First-principles data

Crystal & Space group & Method & Average volume per atom [A^3/atom] & measured \\
\hline
VPd6Au2 & C2/m & SevenNet-l3i5 (machine-learned potential) & 15.8 & - \\
GaAl2B2P2N3 & Cm & PET-MAD-S 1.6 (machine-learned potential) & 11.4 & - \\
wurtzite MgSe & - & DFT (r2SCAN) & 26.2 & - \\
RhAg2Zn3 & P4/mmm & BEEF-vdW & 15.9 & - \\
BeAg2SnTe2S2 & C2 & DFT (r2SCAN) & 25.5 & - \\
CuAsO2 & C2 & DFT (PBEsol) & 14.7 & - \\
wurtzite CdTe & P63mc & Stillinger-Weber (force field) & 34.0 & CdTe (F-43m): volume = 34.01 Å³/atom (diffraction) \\
Li2TlAsS4 & I-42m & hybrid DFT (HSE06) & 22.8 & - \\